At the DFT (PBEsol) level, CuCNS [P63mc] shows a volume of 16.6 Å^3/atom. In the lab, CuCNS (Pbca) shows a volume of 16.53 Å³/atom (diffraction).
At the DFT (r2SCAN) level, Lu3Sc5S [P-62m] shows a volume of 24.1 Å^3/atom.
At the DFT (PBE) level, B2 NiMn [Pm-3m] (1.5 GPa) shows a volume of 12.3 Å^3/atom. In the lab, NiMn (Pm-3m) at ambient pressure shows a volume of 13.23 Å³/atom (diffraction).
According to DFT (PBE), MnPt [P4/mmm] (+3% biaxial strain in the (001) plane) (remark: doubtful: the run may have ended in a false, metastable or unconverged electronic or spin state) has a volume of 15.3 Å^3/atom. Experiment gives unstrained MnPt (P4/mmm) a volume of 14.66 Å³/atom (diffraction).
According to PET-MAD-S 1.6 (machine-learned potential), K2HfWF12 [Cmmm] has a volume of 17.5 Å^3/atom.
According to SevenNet-0 (machine-learned potential), Ba8Bi4OH2 [I4/mmm] has a volume of 36.4 Å^3/atom.
At the DFT (PBE) level, Ir3Ge7-type Mo3Sb7 (3 GPa) shows a volume of 22.0 Å^3/atom.
According to DFT (PBEsol), PbSi2N4 [Pm] has a volume of 12.2 Å^3/atom.
At the PET-OMat-S (machine-learned potential) level, Zn4S2SeTe [P3m1] (+4.5% uniaxial strain along [0001]) shows a volume of 23.9 Å^3/atom.
At the DFT (PBE) level, beta-Ti (5 GPa) shows a volume of 16.5 Å^3/atom. In the lab, Ti (Im-3m) at ambient pressure shows a volume of 17.68 Å³/atom (298 K, diffraction).
According to PET-MAD-S 1.6 (machine-learned potential), NbCr2Si6 [C222] (+2% (001) biaxial strain) has a volume of 13.0 Å^3/atom.
At the GFN1-xTB (tight binding) level, Ge3Si [P-6m2] ([0001] axis strained uniaxially by -1.5%) shows a volume of 23.5 Å^3/atom.
At the SevenNet-0 (machine-learned potential) level, HfSi2O6 [C222] (4 GPa) shows a volume of 16.7 Å^3/atom.
According to DFT (PBE), Zn2ZrTiO6 [R3] has a volume of 11.4 Å^3/atom.
At the DFT (LDA) level, Al2PBr [P-6m2] shows a volume of 24.1 Å^3/atom.
According to DFT (LDA), CdZnSe2 [P3m1] has a volume of 24.3 Å^3/atom.